Calculated properties

Within DFT-LDA, K2O6BrCl [R3m] is found to have a direction-averaged hole mass mh (harmonic mean) of 1.530 m0. CaC2 [No. 139] (at 5 GPa) was studied in DFT (PBEsol) (remark: doubtful), where its direction-averaged hole mass mh (harmonic mean) equals 2.131 m0. K3LiI4 [No. 221] was studied in DFT (PBE), where its direction-averaged hole mass mh (harmonic mean) equals 1.024 m0, its GH equals 6.27 GPa, its VRH Young's modulus equals 15.99 GPa, its highest Gamma-point phonon wavenumber of the calculated cell equals 116.7 cm-1, its Hill-averaged Poisson ratio equals 0.274 and its polycrystalline longitudinal sound velocity equals 2.555 km s⁻¹. zinc-blende CdTe (at 3 GPa) was studied in LAK, where its direction-averaged hole mass mh (harmonic mean) equals 0.227 m0. As measured, CdTe (F-43m) at ambient pressure has a hole mass of 0.72 mₑ (of the heavy hole). Within r2SCAN+D4, zinc-blende BP [F-43m] (+2.25% shear strain between [110] and [001]) is found to have a direction-averaged hole mass mh (harmonic mean) of 0.278 m0, a strain energy per atom of 3.682 meV atom⁻¹ and a shear stress τ of 4.561 GPa. HgF2 [Fm-3m] was studied in PBE+SOC, where its direction-averaged hole mass mh (harmonic mean) equals 2.227 m0. Within PBE+D3(BJ), InAlP2 [P-4m2] (+2.4% biaxial strain in the (100) plane) is found to have a direction-averaged hole mass mh (harmonic mean) of 0.252 m0, a strain energy per atom of 12.10 meV atom⁻¹ and an average in-plane stress (σxx + σyy)/2 (tensile > 0) of 3.449 GPa. cubic GaP (+0.5% biaxial strain in the (001) plane) was studied in DFT (PBEsol), where its direction-averaged hole mass mh (harmonic mean) equals 0.204 m0, its GH equals 52.81 GPa, its VRH Young's modulus equals 130.7 GPa, its strain energy per atom equals 0.403 meV atom⁻¹ and its Hill-averaged Poisson ratio equals 0.238. Experimentally, unstrained GaP (F-43m) has a Young's modulus of 140 GPa and a Poisson's ratio of 0.31 (single crystal). Experimentally, unstrained GaP (cubic, F-43m) has a hole mass of 0.6 m_e. Experimentally, unstrained GaP (zincblende, F-43m) has a shear modulus of 58 GPa (isotropic polycrystal average).